Relaxed structures from a DFT study of interstitial W in MgF2 (P42/mnm)

They can include metastable forms and reference structures, such as a clean host or a free molecule. Learned potentials proposed many of the starting structures, and made any amorphous part.

A periodic cell (F128Mg64W, atomic moments summing to 1.8 μB), relaxed in r2SCAN with forces of up to 0.12 eV/Å left:
193
Lattice="-9.2388 -9.2388 0 9.2388 -9.2388 0 0 -9.2388 12.1788" pbc="T T T"
Mg 0.06 -18.405 0.04
Mg 0.003 -13.857 -0.001
F -1.385 -10.647 0.005
F 3.212 -10.639 0.014
Mg 0.029 -9.264 0.004
Mg 4.597 -9.222 0.049
F -7.785 -7.809 0.003
F 1.386 -7.82 0.009
F 6.005 -7.822 0
F 3.207 -6 0.019
Mg 4.604 -13.704 0.057
F -1.349 -5.734 0.123
Mg 0.223 -4.541 0.145
F 1.595 -3.22 0.088
F 7.823 -10.429 0.201
F 5.755 -12.04 0.275
Mg -2.309 -16.164 1.514
Mg 2.364 -16.119 1.521
F -3.704 -14.764 1.503
F 0.932 -14.754 1.514
F -5.472 -12.914 1.54
F -0.91 -12.948 1.513
Mg -2.309 -11.548 1.52
Mg 2.285 -11.533 1.54
F -8.273 -10.115 1.537
F -3.687 -10.123 1.506
F 0.899 -10.136 1.537
F -5.48 -8.29 1.509
F -0.906 -8.281 1.49
F 3.669 -8.321 1.542
Mg -2.303 -6.852 1.505
Mg 2.31 -6.931 1.541
F -0.849 -17.491 1.557
F 3.626 -12.958 1.596
Mg -6.837 -11.48 1.558
F 5.561 -9.993 1.624
F -3.728 -5.483 1.559
F 0.959 -5.516 1.628
F -0.843 -3.596 1.617
Mg 6.942 -11.446 1.661
Mg 0.044 -18.449 3.049
F 1.453 -17.068 3.029
F -3.239 -17.043 3.04
F -1.396 -15.244 3.022
Mg -4.603 -13.869 3.031
Mg 0.006 -13.859 3.031
F -3.21 -12.461 3.041
F -1.409 -10.632 3.04
Mg -4.576 -9.205 3.043
Mg -0.031 -9.218 3.042
F -3.195 -7.805 3.021
F 3.244 -15.249 3.066
Mg 4.615 -13.831 3.08
F -7.793 -12.433 3.051
F 1.372 -12.441 3.053
F 6.014 -12.429 3.104
F -5.962 -10.606 3.073
F 3.201 -10.622 3.056
F 7.863 -10.584 3.146
Mg 4.588 -9.198 3.086
F 1.376 -7.835 3.05
F -1.391 -5.984 3.056
F 3.233 -6.032 3.058
Mg 0.006 -4.571 3.1
F 0.96 -19.382 4.547
Mg -2.294 -16.179 4.521
F -3.699 -14.783 4.536
F 0.924 -14.781 4.54
F -5.519 -12.962 4.548
F -0.913 -12.96 4.55
F -0.875 -17.556 4.555
F 3.747 -17.563 4.573
Mg 2.333 -16.175 4.567
F 5.532 -14.756 4.583
F 3.695 -12.936 4.593
F 8.318 -12.934 4.599
Mg -2.308 -11.566 4.569
Mg -6.895 -11.55 4.571
Mg 2.287 -11.541 4.569
Mg 6.913 -11.539 4.614
F 0.873 -10.153 4.561
F 5.494 -10.161 4.58
F -3.679 -10.142 4.564
F -0.941 -8.335 4.571
F 3.659 -8.336 4.587
Mg -2.312 -6.911 4.566
Mg 2.277 -6.927 4.565
F 0.902 -5.514 4.589
Mg 0.032 -18.52 6.048
F -3.247 -17.13 5.99
F -1.396 -15.288 6.031
Mg -4.623 -13.907 6.037
Mg -0.016 -23.085 6.104
F 1.385 -21.682 6.078
F -1.378 -19.917 6.093
F 1.419 -17.096 6.079
F -6.063 -15.284 6.085
F 3.249 -15.276 6.081
F 7.829 -15.254 6.093
Mg 0.004 -13.886 6.053
Mg 4.612 -13.857 6.103
F -3.228 -12.493 6.079
F 1.374 -12.466 6.067
F 6.013 -12.471 6.114
F -1.424 -10.671 6.113
F -5.996 -10.642 6.085
F 3.168 -10.65 6.107
Mg -4.589 -9.258 6.092
Mg -0.043 -9.271 6.091
Mg 4.575 -9.267 6.087
F 1.343 -7.87 6.062
F -3.211 -7.845 6.095
F -0.952 -17.734 7.506
Mg -2.322 -16.272 7.476
F -3.774 -14.879 7.525
F 0.996 -14.757 7.535
F -5.58 -12.962 7.507
F -0.916 -22.191 7.632
Mg -2.309 -20.79 7.622
Mg 2.31 -20.784 7.594
F -3.766 -19.458 7.58
F 0.951 -19.394 7.595
F -5.585 -17.602 7.599
F 3.72 -17.58 7.598
Mg -7.021 -16.235 7.578
Mg 2.334 -16.183 7.594
Mg 6.929 -16.167 7.614
F -8.385 -14.8 7.596
F 5.528 -14.769 7.622
F -0.893 -12.995 7.569
F 3.686 -12.962 7.621
Mg -2.316 -11.626 7.63
Mg 2.253 -11.599 7.616
F -3.713 -10.196 7.644
F 0.862 -10.185 7.625
F -0.931 -8.352 7.628
F -3.211 -17.27 8.945
F -1.118 -15.694 8.855
F -6.212 -15.258 9.048
Mg -4.842 -13.934 8.991
F -3.278 -12.733 9.015
Mg 0.001 -23.111 9.139
F -3.225 -21.695 9.146
F 1.412 -21.716 9.116
F -1.385 -19.894 9.136
F 3.233 -19.896 9.127
Mg -4.678 -18.547 9.097
Mg 0.019 -18.49 9.086
Mg 4.591 -18.453 9.13
F 1.407 -17.076 9.121
F 6.005 -17.07 9.13
F 3.223 -15.27 9.136
F 7.835 -15.268 9.143
Mg 0.009 -14.021 9.073
Mg 4.616 -13.859 9.136
F 3.166 -10.669 9.132
Mg -0.027 -9.273 9.148
F -7.871 -17.13 9.156
F 1.355 -12.503 9.155
F -1.463 -10.672 9.178
F -3.966 -15.124 10.239
Mg -2.324 -16.463 10.432
F 3.674 -22.22 10.607
F -3.688 -19.363 10.64
F 0.939 -19.392 10.637
F -5.504 -17.551 10.62
Mg -6.916 -16.156 10.648
F 3.716 -12.94 10.647
F 0.904 -24.014 10.667
F -0.903 -22.189 10.655
Mg -2.297 -20.788 10.657
Mg 2.311 -20.791 10.652
F 5.493 -19.29 10.656
F -0.876 -17.665 10.66
F 3.68 -17.562 10.676
F 8.307 -17.593 10.673
Mg 2.307 -16.162 10.663
Mg 6.916 -16.166 10.657
F 5.522 -14.765 10.66
F 0.944 -14.732 10.709
W -2.313 -13.85 10.655
Mg 2.296 -11.559 10.666
F 0.882 -10.164 10.695
Mg -2.282 -11.235 10.883
F -0.666 -12.57 11.106
F -3.154 -17.039 12.132
F -1.394 -24.499 12.168
Mg -4.621 -23.082 12.175
F -3.217 -21.686 12.171
F 1.395 -21.685 12.178
F -5.988 -19.823 12.158
Mg -4.59 -18.441 12.164
F -5.981 -15.211 12.161

A periodic cell (F128Mg64W, atomic moments summing to 1.8 μB), relaxed in r2SCAN with forces of up to 0.18 eV/Å left:
193
Lattice="-9.2388 -9.2388 0 9.2388 -9.2388 0 0 -9.2388 12.1788" pbc="T T T"
F -1.385 -15.287 0.04
Mg 0.008 -13.87 0.01
Mg 4.613 -13.86 0.006
F 7.736 -10.67 0.004
F 3.218 -10.647 0.004
Mg 4.616 -9.25 0.004
F 6.037 -7.857 0.019
F 3.227 -6.025 0.009
F -3.226 -3.249 0.018
F 3.181 -15.224 0.051
Mg 8.932 -9.217 0.231
F 1.029 -16.835 0.443
F -3.74 -14.713 1.528
F 3.689 -12.962 1.543
F -5.575 -12.907 1.502
F -0.965 -12.916 1.503
Mg -2.346 -11.519 1.506
Mg 2.294 -11.549 1.52
F 5.506 -10.164 1.529
F -3.741 -10.079 1.473
F 0.901 -10.144 1.512
F -0.901 -8.315 1.521
F 3.708 -8.323 1.515
Mg -2.287 -6.902 1.526
Mg 2.308 -6.925 1.52
F -3.732 -5.545 1.53
F 0.895 -5.535 1.52
F -0.909 -3.716 1.534
Mg -2.384 -16.107 1.562
F 0.907 -14.574 1.61
Mg -7.086 -11.562 1.583
Mg 6.912 -11.569 1.572
F -5.81 -8.274 1.648
F -1.12 -17.582 1.723
Mg 2.231 -15.944 1.669
F -8.754 -10.418 1.802
Mg -4.67 -13.8 3.043
F -3.259 -12.407 3.032
F -1.423 -10.618 3.029
F 3.215 -10.632 3.026
Mg -4.694 -9.232 3.029
Mg 0 -9.239 3.039
Mg 4.613 -9.236 3.038
F -3.266 -7.836 3.013
F 1.398 -7.837 3.034
F 3.204 -5.996 3.037
F -3.296 -17.016 3.083
F 1.285 -17.011 3.14
F -1.434 -15.203 3.06
Mg 4.621 -13.859 3.064
Mg -0.069 -13.765 3.081
F -7.831 -12.543 3.121
F 6.01 -12.5 3.063
F 1.364 -12.401 3.062
F -6.063 -10.657 3.085
F -1.414 -6.031 3.058
Mg -0.017 -4.645 3.06
Mg -0.105 -18.464 3.184
F 3.204 -15.208 3.153
F 7.679 -10.603 3.15
F -3.74 -10.123 4.546
F 3.695 -8.324 4.546
F 0.88 -19.392 4.628
F 3.675 -17.558 4.58
Mg 2.261 -16.162 4.623
Mg -2.339 -16.12 4.572
F 5.525 -14.793 4.572
F -3.721 -14.714 4.552
F 0.885 -14.721 4.574
F 8.31 -12.969 4.577
F -5.539 -12.924 4.59
F -0.941 -12.891 4.598
F 3.722 -12.933 4.58
Mg -6.957 -11.551 4.604
Mg 6.886 -11.581 4.608
Mg -2.342 -11.504 4.566
Mg 2.319 -11.532 4.552
F 5.491 -10.169 4.563
F 0.912 -10.138 4.562
F -0.915 -8.338 4.559
Mg -2.33 -6.962 4.565
Mg 2.31 -6.923 4.554
F 0.89 -5.559 4.574
F -0.968 -17.544 4.669
Mg 4.629 -9.224 6.043
F 1.387 -21.711 6.116
F -1.388 -19.914 6.102
F 3.208 -19.874 6.107
Mg -0.01 -18.493 6.136
Mg 4.603 -18.479 6.089
F 1.384 -17.088 6.123
F -3.232 -17.042 6.077
F 3.205 -15.266 6.111
F -6.005 -15.245 6.063
F -1.404 -15.207 6.071
Mg 4.617 -13.893 6.084
Mg -4.612 -13.834 6.089
Mg 0.003 -13.824 6.095
F 6.024 -12.51 6.108
F -3.224 -12.419 6.095
F 1.414 -12.449 6.068
F -1.406 -10.607 6.086
F 3.235 -10.629 6.056
Mg 0.016 -9.237 6.09
F -3.213 -7.87 6.093
F 1.412 -7.843 6.072
F -1.395 -6.057 6.084
Mg -0.007 -4.643 6.09
F -3.653 -19.413 7.511
F -0.899 -22.241 7.626
Mg -2.282 -20.835 7.607
Mg 2.31 -20.793 7.625
F 0.924 -19.393 7.633
F -5.5 -17.564 7.551
F 3.707 -17.579 7.616
F -0.872 -17.548 7.616
Mg -6.901 -16.165 7.575
Mg 2.3 -16.184 7.627
Mg 6.961 -16.212 7.612
Mg -2.267 -16.135 7.571
F -8.319 -14.793 7.588
F 0.896 -14.784 7.599
F 5.561 -14.825 7.582
F -3.69 -14.746 7.601
F 3.736 -12.994 7.605
F -5.509 -12.919 7.605
F -0.906 -12.924 7.607
Mg 2.359 -11.553 7.556
Mg -2.289 -11.515 7.614
F 0.945 -10.158 7.599
F -3.704 -10.139 7.62
F -0.879 -8.354 7.634
Mg -4.515 -18.491 8.996
F -3.061 -17.112 9.028
F 1.418 -12.51 9.027
F 3.334 -10.705 9.04
Mg 0.05 -23.155 9.136
F -3.185 -21.753 9.12
F 1.415 -21.721 9.142
F -1.324 -19.938 9.097
F 3.221 -19.88 9.145
Mg 0.006 -18.48 9.14
Mg 4.619 -18.478 9.139
F -7.794 -17.059 9.093
F 6.042 -17.098 9.15
F 3.255 -15.315 9.118
F 7.878 -15.309 9.147
F -6.027 -15.173 9.057
F -1.391 -15.216 9.116
Mg 4.689 -13.951 9.099
Mg -0.001 -13.857 9.115
Mg -4.602 -13.833 9.118
F -3.205 -12.447 9.12
F 1.405 -17.085 9.153
F -1.353 -10.642 9.166
Mg 0.076 -9.246 9.151
F -5.105 -17.297 10.377
F -3.501 -19.373 10.457
Mg 2.389 -11.772 10.511
F 1.191 -10.204 10.532
Mg -2.236 -20.848 10.617
F -0.888 -17.553 10.65
Mg -6.772 -16.154 10.596
Mg -2.293 -16.148 10.607
F -3.711 -14.761 10.645
F 0.929 -14.756 10.636
F 3.713 -13.143 10.57
F -0.888 -12.932 10.648
F 0.955 -24.047 10.677
F -0.879 -22.242 10.651
F 3.724 -22.181 10.659
Mg 2.311 -20.792 10.659
F 0.911 -19.393 10.665
F 5.521 -19.402 10.657
F 3.719 -17.572 10.667
F 8.362 -17.636 10.705
Mg 2.325 -16.167 10.66
Mg 6.966 -16.198 10.672
F 5.584 -14.801 10.676
Mg -2.333 -11.576 10.653
F -5.649 -20.121 11.738
Mg -4.316 -18.499 11.948
F -3.235 -21.669 12.139
F 1.439 -12.493 12.128
F 1.392 -21.691 12.17
F -1.417 -19.86 12.159
W -6.924 -18.473 12.173
Mg 0.003 -18.466 12.175
F 1.401 -17.07 12.176
F -3.118 -17.047 12.175
F -1.393 -15.229 12.16
Mg 0.007 -13.856 12.173
Mg 4.612 -13.847 12.169

A periodic cell (F128Mg64W, charge +2, atomic moments summing to 1.9 μB), relaxed in r2SCAN with forces of up to 0.11 eV/Å left:
193
Lattice="-9.2388 -9.2388 0 9.2388 -9.2388 0 0 -9.2388 12.1788" pbc="T T T"
Mg -4.607 -13.857 0.009
F 1.383 -12.466 0.004
F -3.229 -12.412 0.023
F 7.75 -10.684 0.003
F -1.486 -10.585 0.001
Mg 4.617 -9.259 -0.001
W -6.933 -9.237 -0.001
Mg 0.003 -9.219 0.001
F 6.105 -7.893 -0.001
F 1.389 -7.811 0.003
F -1.373 -5.987 0.003
Mg 0.02 -4.611 0.004
F 1.461 -3.168 0.018
Mg -4.029 -9.426 0.087
F -5.554 -10.785 0.284
F -8.285 -10.063 1.357
F -5.418 -8.502 1.358
F -3.685 -14.757 1.511
F 0.9 -14.784 1.516
F -0.894 -13 1.518
F 3.677 -12.998 1.523
Mg 2.303 -11.553 1.519
Mg 6.887 -11.6 1.537
F 0.899 -10.154 1.501
F 5.541 -10.156 1.524
F -0.924 -8.329 1.529
F 3.727 -8.325 1.504
Mg -2.267 -6.878 1.542
Mg 2.325 -6.925 1.52
F -3.729 -5.543 1.51
F 0.952 -5.477 1.53
F -0.89 -3.699 1.517
F -0.959 -17.549 1.613
Mg -2.339 -16.129 1.557
Mg 2.323 -16.068 1.587
F -5.51 -13.055 1.573
Mg -6.872 -11.752 1.628
Mg -2.221 -11.621 1.582
F -3.496 -10.157 1.735
F 1.444 -17.11 3.012
F 1.394 -12.468 3.036
F 7.882 -10.656 3.006
F -6.034 -10.637 3.023
F 3.225 -10.648 3.027
Mg 0.014 -9.244 3.038
Mg 4.613 -9.237 3.038
F -3.259 -7.805 3.024
F 1.396 -7.831 3.025
F 3.247 -6.042 3.05
Mg -0.013 -18.462 3.095
F -3.234 -17.059 3.057
F -1.396 -15.258 3.061
F 3.267 -15.304 3.068
Mg -4.576 -13.91 3.089
Mg 0.007 -13.866 3.071
Mg 4.628 -13.856 3.058
F -3.192 -12.497 3.07
F 6.02 -12.47 3.055
F -7.874 -12.439 3.095
F -1.317 -10.707 3.086
Mg -4.566 -9.28 3.128
F -1.399 -6.005 3.056
Mg -0.011 -4.626 3.063
F 5.547 -10.141 4.545
F -0.931 -8.335 4.539
F 0.926 -19.372 4.563
F -0.903 -17.563 4.583
F 3.706 -17.601 4.569
Mg -2.307 -16.174 4.592
Mg 2.326 -16.186 4.607
F -3.695 -14.78 4.604
F 0.932 -14.795 4.558
F 5.529 -14.76 4.57
F -0.902 -12.98 4.586
F 3.693 -12.955 4.556
F -5.526 -12.944 4.556
F 8.329 -12.943 4.567
Mg -2.284 -11.575 4.596
Mg -6.924 -11.545 4.616
Mg 2.307 -11.546 4.551
Mg 6.939 -11.543 4.565
F -3.686 -10.172 4.616
F 0.931 -10.133 4.561
F 3.701 -8.34 4.56
Mg -2.321 -6.925 4.568
Mg 2.309 -6.937 4.552
F 0.92 -5.527 4.562
F 1.399 -21.695 6.106
F -1.393 -19.867 6.077
Mg 0 -18.473 6.116
Mg 4.629 -18.485 6.126
F -3.226 -17.088 6.103
F 1.397 -17.079 6.101
F 5.999 -17.069 6.077
F -6.018 -15.261 6.075
F -1.385 -15.278 6.105
F 3.228 -15.262 6.103
Mg -4.624 -13.853 6.1
Mg 0.012 -13.878 6.096
Mg 4.607 -13.838 6.083
F -3.22 -12.462 6.104
F 1.392 -12.454 6.076
F 6.004 -12.438 6.074
F -6.008 -10.641 6.106
F -1.38 -10.648 6.103
F 3.222 -10.637 6.077
Mg -0.01 -9.232 6.053
Mg 4.62 -9.244 6.064
F 1.389 -7.838 6.073
F -1.4 -6.015 6.074
Mg 0.004 -4.624 6.08
F -0.925 -22.176 7.575
Mg -2.312 -20.781 7.587
Mg 2.31 -20.779 7.628
F -3.716 -19.392 7.596
F 0.919 -19.376 7.62
F -5.546 -17.584 7.616
F -0.927 -17.574 7.635
F 3.688 -17.584 7.618
Mg -6.935 -16.172 7.563
Mg -2.32 -16.173 7.615
Mg 2.312 -16.17 7.628
Mg 6.904 -16.141 7.583
F -8.333 -14.773 7.623
F -3.709 -14.772 7.613
F 0.926 -14.761 7.623
F 5.522 -14.735 7.593
F -5.539 -12.95 7.617
F -0.91 -12.957 7.609
F 3.688 -12.921 7.622
Mg -2.299 -11.553 7.611
Mg 2.293 -11.53 7.572
F -3.688 -10.143 7.641
F 0.913 -10.115 7.611
F -0.933 -8.305 7.563
Mg -0.043 -23.045 9.09
F -3.224 -21.696 9.119
F 1.373 -21.674 9.13
F -1.384 -19.896 9.122
Mg -4.607 -18.494 9.084
Mg 0.006 -18.479 9.142
Mg 4.606 -18.472 9.141
F 5.936 -17.009 9.092
F -5.985 -15.277 9.084
F -1.401 -15.246 9.125
F 3.226 -15.249 9.143
F 7.811 -15.218 9.109
Mg -4.609 -13.851 9.117
Mg -0.009 -13.86 9.122
Mg 4.612 -13.85 9.108
F -3.22 -12.473 9.124
F 1.352 -12.413 9.111
Mg -0.053 -9.198 9.051
F 3.224 -19.886 9.155
F -7.826 -17.079 9.156
F -3.263 -17.06 9.174
F 1.395 -17.068 9.152
F -1.36 -10.673 9.155
F 3.175 -10.607 9.168
F 8.113 -17.56 10.443
F 0.889 -23.9 10.606
F 3.667 -22.239 10.65
Mg -2.28 -20.826 10.623
F -3.661 -19.405 10.566
Mg -2.268 -16.116 10.642
Mg 6.839 -16.094 10.597
Mg -6.987 -15.963 10.55
Mg -2.352 -11.599 10.637
Mg 2.295 -11.649 10.592
F -0.935 -22.198 10.668
Mg 2.294 -20.791 10.659
F 0.893 -19.391 10.675
F 5.543 -19.388 10.65
F -0.921 -17.56 10.655
F 3.721 -17.562 10.678
Mg 2.317 -16.163 10.661
F -3.729 -14.778 10.662
F 0.943 -14.718 10.656
F 5.512 -14.716 10.662
F -0.89 -12.935 10.67
F 3.719 -12.932 10.664
F -5.575 -17.654 10.822
F 0.797 -9.976 10.821
F 0.933 -26.169 11.893
Mg 8.647 -18.288 12.092
F -1.391 -24.543 12.156
Mg -0.013 -23.098 12.17
Mg 4.6 -23.105 12.176
F 3.231 -19.906 12.176
F -3.13 -17.032 12.177
F -6.081 -15.309 12.162
F 3.236 -15.25 12.176
F -3.246 -12.49 12.176

A periodic cell (F128Mg64W, charge -2, atomic moments summing to 3.3 μB), relaxed in r2SCAN with forces of up to 0.13 eV/Å left:
193
Lattice="-9.2388 -9.2388 0 9.2388 -9.2388 0 0 -9.2388 12.1788" pbc="T T T"
Mg -0.012 -18.463 0.004
F 1.389 -17.063 0.001
F 6.015 -12.449 0.011
F -5.985 -10.631 0.018
F 7.843 -10.638 0.007
F 6.017 -7.833 0.005
F 3.226 -6.022 0.007
Mg 0.021 -4.604 0.039
F 1.402 -3.189 0.008
F -0.926 -17.558 1.517
Mg -2.31 -16.156 1.518
Mg 2.345 -16.176 1.492
F -3.703 -14.767 1.492
F 0.918 -14.785 1.475
F -5.536 -12.953 1.503
F -0.896 -12.987 1.479
F 3.74 -12.913 1.498
Mg -2.287 -11.583 1.511
Mg -6.935 -11.53 1.536
Mg 2.33 -11.535 1.506
Mg 6.925 -11.541 1.525
F -3.648 -10.163 1.474
F -8.346 -10.127 1.501
F 0.966 -10.115 1.496
F 5.529 -10.144 1.516
F 3.686 -8.374 1.501
F -5.476 -8.308 1.481
F -0.883 -8.332 1.505
Mg 2.301 -6.959 1.501
Mg -2.276 -6.913 1.497
F -3.688 -5.512 1.516
F 0.927 -5.521 1.541
F -0.927 -3.713 1.531
F 3.158 -15.118 2.94
F -6.021 -10.581 2.944
Mg -0.011 -18.468 3.044
F -3.247 -17.06 3.036
F 1.391 -17.06 2.986
F -1.404 -15.241 3.03
Mg -4.637 -13.887 3.024
Mg 0.035 -13.866 2.999
Mg 4.631 -13.827 3.028
F -3.146 -12.539 3.021
F -7.908 -12.393 3.016
F 1.419 -12.446 2.998
F -1.211 -10.76 2.956
F 3.24 -10.656 3.048
F 7.815 -10.609 3.021
Mg -4.538 -9.283 3.037
Mg 0.021 -9.244 3.03
Mg 4.617 -9.236 3.037
F -3.106 -7.855 2.965
F 1.389 -7.839 3.037
F 3.273 -6.144 2.967
F -1.373 -6.01 3.03
F 6.015 -12.425 3.053
Mg 0.013 -4.596 3.062
F 3.937 -17.166 4.186
F -3.334 -10.178 4.28
F -5.849 -13.279 4.388
F 0.813 -19.395 4.531
F -0.903 -17.488 4.546
Mg 2.299 -16.124 4.457
F 0.994 -14.73 4.473
F 5.551 -14.733 4.535
Mg -2.096 -11.635 4.517
Mg -2.311 -6.941 4.536
Mg 2.326 -6.915 4.547
Mg -2.359 -16.122 4.565
F -3.775 -14.753 4.563
F -0.775 -13.019 4.56
F 3.709 -12.963 4.575
F 8.279 -12.974 4.556
Mg 2.302 -11.57 4.564
Mg -6.926 -11.524 4.626
Mg 6.97 -11.501 4.581
F 0.949 -10.133 4.552
F 5.532 -10.137 4.558
F 3.685 -8.365 4.556
F -0.905 -8.346 4.559
F 0.896 -5.549 4.557
F 2.121 -17.576 5.802
F 1.237 -21.686 6.102
F -1.376 -19.824 6.085
Mg 0.141 -18.258 6.102
Mg 4.079 -17.633 6.061
F -3.254 -17.078 6.068
F 5.935 -16.902 6.093
F -6.007 -15.339 6.084
F 3.282 -15.345 6.08
F -1.605 -15.119 6.062
Mg 0.079 -14.07 6.141
Mg 9.212 -13.875 6.088
Mg -4.792 -13.773 6.085
Mg 4.653 -13.846 6.088
F -2.935 -12.571 6.08
F 1.402 -12.477 6.065
F 6.022 -12.423 6.084
W -4.663 -10.925 6.072
F -1.264 -10.692 6.088
F 3.225 -10.666 6.091
Mg 0.028 -9.229 6.085
Mg 4.61 -9.248 6.087
F 1.398 -7.83 6.084
F -1.385 -6.048 6.079
F 0.51 -16.183 6.499
F -0.972 -22.228 7.615
Mg 2.333 -20.766 7.552
Mg -2.272 -20.742 7.595
F -3.699 -19.371 7.614
F 0.91 -19.282 7.635
F -5.548 -17.597 7.608
Mg -6.911 -16.153 7.622
Mg 6.933 -16.169 7.626
Mg -2.344 -16.138 7.588
F -8.348 -14.793 7.619
F -3.755 -14.751 7.604
F 5.552 -14.728 7.627
F -0.825 -13.016 7.641
F 3.713 -12.952 7.598
Mg 2.286 -11.586 7.618
F 0.948 -10.13 7.608
F -0.912 -8.348 7.616
F -1.082 -17.66 7.681
Mg 2.137 -16.056 7.652
Mg -2.127 -11.609 7.658
F 1.198 -14.383 7.815
F -5.843 -13.283 7.787
F 3.675 -17.269 7.911
F -3.356 -10.144 7.892
Mg 0.005 -23.08 9.116
F -3.231 -21.671 9.122
F 1.314 -21.625 9.148
Mg -4.613 -18.466 9.129
Mg -0.032 -18.473 9.139
Mg 4.633 -18.5 9.104
F -7.849 -17.077 9.131
F -3.263 -17.023 9.147
F -1.356 -15.251 9.118
F 7.859 -15.263 9.143
Mg -4.63 -13.892 9.146
Mg 4.617 -13.836 9.139
F 3.251 -10.644 9.122
Mg 0.026 -9.246 9.14
F -1.38 -19.914 9.162
F 3.214 -19.854 9.233
F 1.296 -16.992 9.178
F 6.029 -17.045 9.163
F -5.956 -15.388 9.2
F 3.197 -15.169 9.22
Mg 0.028 -13.793 9.221
F -3.163 -12.521 9.155
F 1.363 -12.323 9.231
F -1.226 -10.75 9.219
F 0.934 -24.004 10.634
Mg 2.294 -20.791 10.643
F -3.683 -19.378 10.646
Mg -2.288 -16.147 10.637
F -0.928 -22.218 10.659
F 3.698 -22.207 10.671
Mg -2.308 -20.803 10.652
F 0.905 -19.366 10.668
F 5.561 -19.38 10.678
F -5.543 -17.615 10.675
F -0.941 -17.58 10.673
F 3.719 -17.56 10.679
F 8.322 -17.575 10.652
Mg -6.931 -16.201 10.662
Mg 2.325 -16.161 10.658
Mg 6.926 -16.162 10.658
F -3.679 -14.754 10.678
F 0.926 -14.739 10.715
F 5.545 -14.74 10.661
F -0.927 -12.964 10.728
F 3.727 -12.908 10.671
Mg -2.314 -11.554 10.665
Mg 2.344 -11.492 10.685
F 0.969 -10.077 10.695
Mg 0.016 -23.113 12.15
F -1.383 -24.512 12.168
F -3.216 -21.702 12.17
F 1.398 -21.695 12.177
F -1.374 -19.904 12.17
F 3.231 -19.889 12.168
Mg -4.582 -18.477 12.177
Mg 0.003 -18.483 12.17
Mg 4.622 -18.483 12.163
F -3.198 -17.059 12.157
F 1.386 -17.066 12.164
F -6.002 -15.263 12.159
F -1.368 -15.256 12.172
Mg -4.614 -13.855 12.175
Mg 4.612 -13.853 12.174
